Simulation summary

Formula & Symmetry & Case & Functional & Remark & Result & expt. \\
\hline
(100)-oriented Co2Cu5 surface & C2/m, no. 12 & 8.2 Å film & PBEsol & - & near-Fermi-level density of states (DOS, window half-width ≈ 0.2 eV) 0.773 states/eV per atom; spin polarisation in the vicinity of the Fermi level -56.08 %; maximum local spin moment 1.673 μB & - \\
Zr3Ti3Ge2P & P-62m, no. 189 & - & PBEsol & - & V/N 17.0 Å³/atom & - \\
KNaLiAu3P2 & R3m, no. 160 & - & SCAN0 & doubtful: it includes the strain energy of another functional's geometry & mixing enthalpy with respect to R-3m KNa2Au3P2 and R-3m KLi2Au3P2 1.022 meV/atom & - \\
NiAu4Cu5 & P4/mmm & (110) surface, 6.2 Å film & HSE06 & - & calculated energy gap 0.00 eV & - \\
MgY4In3 & I4/mmm & - & PBEsol & - & elastic tensor component C33 70.56 GPa; elastic tensor component C44 55.79 GPa; isotropic Poisson ratio (VRH) 0.302; longitudinal wave velocity of the polycrystalline aggregate 4.062 km s⁻¹; transverse sound velocity vt of the polycrystalline aggregate 2.165 km s⁻¹; θD from the mean sound velocity 244.5 K & - \\
Bi3InSe6 & Cm, no. 8 & hafnium substitutional on bismuth (Hf_{Bi}) (site 1 of 3), 1 in 9 & r2SCAN+D3(BJ)-ATM & - & calculated widest band gap in the vicinity of the Fermi level 0.705 eV; calculated electronic gap between occupied and empty levels 0.000 eV & Bi1.5In0.5Se3 (alloy, R-3m): band gap 0.6 eV (film, optical) \\
MgTi2Ir2 & P4/mbm & - & r²SCAN & - & near-Fermi-level density of states (DOS, window half-width ≈ 0.2 eV) 0.616 states/eV per atom & - \\
Ru3Rh2Co5 & P3m1, no. 156 & iron substitutional on ruthenium (Fe_{Ru}) (site 3 of 3), 16.7% Fe & PBEsol & doubtful & near-Fermi-level density of states (DOS, window half-width ≈ 0.4 eV) 1.198 states/eV per atom; spin polarisation in the vicinity of the Fermi level -7.00 %; total magnetic moment per cell 12.37 μB; maximum local spin moment 2.351 μB & - \\
ScAg4 & I4/m, no. 87 & - & HSE06 & - & calculated energy gap 0.00 eV & - \\
ordered In0.5Ga0.5P0.375As0.625 & P3m1, no. 156 & tin substitutional on phosphorus (Sn_{P}) (next to 3 Ga and 1 In), 1 in 9 & r²SCAN & - & unit cell dimension a 4.104 angstrom; lattice constant c 27.32 angstrom; doped-site bond distance d_avg, averaged over the 4 nearest neighbours 2.658 angstrom; relative change in volume per atom 1.294 % & - \\
Cd2ZnS3 & P6_3mc, no. 186 & - & PBEsol & - & calculated widest band gap in the vicinity of the Fermi level 1.202 eV; calculated electronic gap between occupied and empty levels 1.202 eV & - \\
CaSnTeO6 & P312, no. 149 & - & PBEsol & - & effective mass of electrons 0.41 m₀ & - \\
Ag6SiSO8 & I4_1/amd, no. 141 & - & HISS & - & calculated electronic gap between occupied and empty levels 1.728 eV & - \\
NiAg2Cu4 & R3m, no. 160 & - & PBEsol+DMFT & - & calculated energy gap 0.00 eV & - \\
ZrTaRu & I4mm, no. 107 & - & r²SCAN & - & heat of formation -0.41 eV/atom & - \\
(010)-oriented FeBi2F8 surface & C2/m, no. 12 & 3.7 Å film & HISS & - & maximum local spin moment 3.567 μB & - \\
RbEuS2 & R-3m, no. 166 & arsenic substitutional on sulfur (As_{S}), 1 in 14 & HSE06 & - & total magnetic moment per cell 41 μB; maximum local spin moment 6.285 μB & - \\
(10-11)-oriented Mo6Ni7 surface & R-3m, no. 166 & 4.0 Å film & HSE06 & - & near-Fermi-level density of states (DOS, window half-width ≈ 0.2 eV) 0.634 states/eV per atom & - \\
(11-20)-oriented SrCu surface & R-3m, no. 166 & 6.4 Å film & BEEF-vdW & - & near-Fermi-level density of states (DOS, window half-width ≈ 0.2 eV) 0.631 states/eV per atom & - \\
Ba2V3O9 & P21 & K substituting for Ba (10-fold site), 1 in 4 & AM05 & - & total magnetic moment per cell 1 μB; maximum local spin moment 0.642 μB & - \\
YNiCuSi2 & I-4m2, no. 119 & neutral copper self-interstitial (Cu_{i}), 25-atom cell, from the pure elements & HSE06 & doubtful: it includes the strain energy of another functional's geometry & defect formation energy 2.93 eV & - \\
(110)-oriented Mn4Co3Ni surface & P4/mmm, no. 123 & 10.0 Å film & HSE06 & - & calculated energy gap 0.00 eV & - \\
(010)-oriented strontium titanate surface & P2_1/m, no. 11 & 3.8 Å film & HSE06 & - & calculated direct gap Eg,dir 5.113 eV & bulk SrTiO3 (Pm-3m): smallest direct gap 3.85 eV (spectroscopic ellipsometry at room temperature) \\
MgYCu4 & F-43m, no. 216 & neutral yttrium on the magnesium site (Y_{Mg}), 24-atom cell & r2SCAN+SOC & - & near-Fermi-level density of states (DOS, window half-width ≈ 0.4 eV) 0.508 states/eV per atom & - \\
Cr3Si-type Mo3Al & - & tin substitutional on aluminum (Sn_{Al}), 1 in 8 & LDA & - & near-Fermi-level density of states (DOS, window half-width ≈ 0.4 eV) 0.468 states/eV per atom & - \\
ordered GeS0.375Se0.125Te0.5 & P1, no. 1 & boron substitutional on germanium (B_{Ge}) (site 2 of 8), 1 in 16 & LDA & doubtful: the moment doesn't fit the electron count, so bands are partly filled on this k-mesh & total magnetic moment per cell 0.853 μB; maximum local spin moment 0.506 μB & - \\
CeP2 & P21/c & - & PBEsol & - & maximum local spin moment 0.205 μB & - \\
(100)-oriented Rh4Co5 surface & I4/mmm, no. 139 & 7.7 Å film & PBEsol+DMFT & - & largest persistent d-electron local moment in the paramagnet 1.364 μB; highest instantaneous on-site magnetic moment of the d electrons 1.825 μB; m*/m_band 2.665 & - \\
HfTaCN & P3m1, no. 156 & - & r²SCAN & - & near-Fermi-level density of states (DOS, window half-width ≈ 0.2 eV) 0.185 states/eV per atom; mean Fermi velocity ⟨vF⟩ 4.922 10⁵ m/s & - \\
TiCoNi6 & P4/mmm, no. 123 & copper substitutional on nickel (Cu_{Ni}) (site 2 of 2), 1 in 24 & r²SCAN & - & unit cell dimension a 5.010 angstrom; lattice constant c 3.535 angstrom; doped-site bond distance d_avg, averaged over the 12 nearest neighbours 2.516 angstrom; relative change in volume per atom 0.317 % & - \\
ordered SrBa0.5Ca1.5NSb & Fmmm, no. 69 & - & PET-OMat-S (machine-learned potential) & - & V/N 26.8 Å³/atom & - \\
MgZr2Au3 & - & (101) film, about 12 Å thick ({301} on the underlying tetragonal axes), with Ag for the outermost Au & HISS & - & calculated energy gap 0.00 eV & - \\